Simulation summary

rhombohedral SnPbO<sub>3</sub> in R-3, #148 by HSE12s+SOC => calculated E<sub>gap</sub> 4.15 eV; vs experimental value: SnPbO3 (Fd-3m): band gap 2.8 eV (powder, UV-vis diffuse reflectance)
Ti3Nb2Ru5 in P4/mmm, (110) surface, 6.5 Å film by SOGGA => calculated E<sub>gap</sub> 0.00 eV